Computed values

Formula	Space group	Case	Method	Remark	Result	measured
Ca₃Al₃SbSi₂O₁₄(011̄1)	P321, #150	-	r2SCAN	may be polar	surface energy per unit area 1.47 J m⁻²	-
LiFe₂I₆(101̄)	C2/c, #15	-	r2SCAN	-	surface energy per unit area 0.04 J m⁻²	-
InGeS₃	P3̄1m, #162	-	AFQMC on cohesion (with the RPA's size correction)	-	E_coh (AFQMC) 3.69 eV/atom; relative correlation contribution to the cohesive energy 46.5 %	-
NaBa₃SbO₆	R3̄c, #167	-	r2SCAN	-	net magnetic moment μ 0.00 μB per atom	-
c-BAs	-	-	the RPA on formation and cohesion (on r²SCAN's orbitals)	-	cohesive energy in the random-phase approximation 4.37 eV/atom	-
InGeSe3	P-31m	-	r²SCAN+rVV10	-	net magnetic moment μ 0.00 μB per atom	-
ZrVO₄	P2/c, #13	-	derived from the RPA on the spins' coupling (on r²SCAN+U's orbitals)	too small to rank the orders	RPA stabilisation of the most favourable antiparallel state with respect to the ferromagnet 2 meV per magnetic atom	-
ordered MgSe₀.₂S₀.₈	R3̄m, #166	-	derived from r²SCAN and from AFQMC on cohesion (with the RPA's size correction)	-	volumetric cohesive energy from auxiliary-field quantum Monte Carlo 0.2169 eV/Å³	-
Ti₂VIn	Fm3̄m, #225	j: 0.2, double counting: fixed, bands: pbesol, kelvin: 600	PBEsol+DMFT at 600 K with J = 0.2 eV and a fixed double counting	-	magnetic-ion contribution to the states at the poorer edge of the DMFT gap (0 if there is no gap or a wide band sets it) 0.00 %	-
popovite (Cu₅O₂(AsO₄)₂)	-	-	r²SCAN+U+rVV10	-	bipolar splitting 0.00 eV	-
Ruddlesden-Popper Sr₃Fe₂O₇	-	-	r2SCAN	-	compression modulus 141 GPa	-
Cs₂O	Fm3̄m, #225	-	r2SCAN	-	net magnetic moment μ 0.00 μB per atom	-
RbFeTi3O8	Cm	-	r²SCAN+U	-	formation energy per atom -2.87 eV/atom	-
chalcopyrite CuInS₂	-	-	HSE06	-	calculated smallest direct band-gap energy E_g,dir 1.29 eV; calculated E_g^SOC 1.28 eV; density ρ 4.68 g/cc; energy above the convex hull of competing phases -80 meV/atom	band gap = 1.53 eV (chalcopyrite, 300 K), band gap = 1.53 eV (chalcopyrite, single crystal, 300 K, spectroscopic ellipsometry), density = 4.75 g/cm³ (chalcopyrite)
La3GaO6	Cmc21	-	r2SCAN	-	net magnetic moment μ 0.00 μB per atom	-
ZrMn4Si2	P42/mnm	-	r2SCAN	-	mean atomic volume 14.2 A^3/atom	-